First-principles data

## MgCd4STe4 [Cm]
r2SCAN results
a-axis lattice constant: 15.01 Å
unit-cell parameter b: 4.534 Å
lattice parameter c: 11.08 Å
density: 5.158 g cm⁻³
average nearest-neighbour interatomic distance: 2.708 Å
∠(a, c) of the conventional cell: 119.8 deg

## orthorhombic Ge1 Li2 O3 [Cmc21]
PBEsol results
a-axis lattice constant: 9.616 Å
unit-cell parameter b: 5.464 Å
lattice parameter c: 4.852 Å
density: 3.505 g cm⁻³
average nearest-neighbour interatomic distance: 1.809 Å
mean bond length at the Ge site for 4-fold coordination: 1.776 Å
experiment: a = 9.634, b = 5.481, c = 4.843 Å (diffraction, on the paper's own axes), density = 3.5 g/cm³ (single crystal, 293 K, ultrasonic velocity)

## orthorhombic In2 N1 P1 [Pmn21]
PBEsol results
a-axis lattice constant: 3.821 Å
unit-cell parameter b: 7.787 Å
lattice parameter c: 5.332 Å
density: 5.748 g cm⁻³
average nearest-neighbour interatomic distance: 2.254 Å
shortest interatomic contact: 2.169 Å

## trigonal Sb1 Te1 [P-3m1], bismuth substituting for antimony (site 3 of 3), 16.7% Bi
PBE+D3(BJ) results
a-axis lattice constant: 4.317 Å
⟨d⟩ from the doped site to its 3 NNs: 2.989 Å
ΔV_atom/V_atom: 1.271 %

## HfZrO4 [P21], N substituting for O (site 2 of 4), 6.25% N
PBEsol results
a-axis lattice constant: 5.128 Å
unit-cell parameter b: 5.195 Å
lattice parameter c: 5.260 Å
⟨d⟩ from the doped site to its 3 NNs: 2.123 Å
ΔV_atom/V_atom: 0.420 %

## Mg5ZnS6 [C2/m]
r2SCAN results
a-axis lattice constant: 18.99 Å
unit-cell parameter b: 3.658 Å
lattice parameter c: 6.337 Å

## S1 Sb4 Se2 Te3, atomically thin sheet
PBEsol results
a-axis lattice constant: 4.092 Å
unit-cell parameter b: 7.067 Å
thickness between the outermost atoms: 7.286 Å

## trigonal P2 Si1 Zn1 [P3m1]
PBEsol results
a-axis lattice constant: 3.746 Å
lattice parameter c: 6.214 Å

## pyrite-type PdAs2, sulfur substituting for arsenic, 12.5% S
PBE results
a-axis lattice constant: 6.064 Å
⟨d⟩ from the doped site to its 4 NNs: 2.499 Å
ΔV_atom/V_atom: -0.559 %

## monoclinic Pd1 S1 Se1 [P21/c], nitrogen substituting for sulfur, 1 in 8
r2SCAN+rVV10 results
a-axis lattice constant: 5.541 Å
unit-cell parameter b: 5.642 Å
lattice parameter c: 7.719 Å
⟨d⟩ from the doped site to its 3 NNs: 1.977 Å
ΔV_atom/V_atom: -2.238 %

## Ga1 Te1, atomically thin sheet
PBEsol results
a-axis lattice constant: 4.051 Å
average nearest-neighbour interatomic distance: 2.551 Å
thickness between the outermost atoms: 4.991 Å
mean bond length at the Te site for 3-fold coordination: 2.665 Å

## monoclinic La1 Nb2 O8 Y1 [C2]
PBE results
a-axis lattice constant: 7.349 Å
unit-cell parameter b: 11.39 Å
lattice parameter c: 5.232 Å

## P-AuBr, selenium substituting for bromine, under +1.2% of biaxial strain in the (001) plane, 1 in 16
PBE+D3(BJ) results
a-axis lattice constant: 4.256 Å
lattice parameter c: 12.07 Å
⟨d⟩ from the doped site to its 2 NNs: 2.395 Å
ΔV_atom/V_atom: -0.654 %

## hcp Ag
PBE results
a-axis lattice constant: 2.939 Å
lattice parameter c: 4.785 Å
density: 10.01 g cm⁻³
average nearest-neighbour interatomic distance: 2.933 Å
shortest interatomic contact: 2.933 Å
experiment: a = 2.93, c = 4.79 Å (diffraction); Ag (Fm-3m): density = 10.5 g/cm³ (pure)

## orthorhombic Hf1 O4 Sn1 [Pmn21], bismuth substituting for tin, 1 in 4
PBE results
a-axis lattice constant: 3.262 Å
unit-cell parameter b: 9.811 Å
lattice parameter c: 4.896 Å
⟨d⟩ from the doped site to its 6 NNs: 2.224 Å
ΔV_atom/V_atom: 3.127 %

## tetragonal Ag2 Ca1 Ge1 O4 [I-42m], nitrogen substituting for oxygen, 1 in 16
PBEsol results
a-axis lattice constant: 4.932 Å
lattice parameter c: 9.768 Å
mean dopant–nearest-neighbour distance: 1.832 Å
ΔV_atom/V_atom: -1.213 %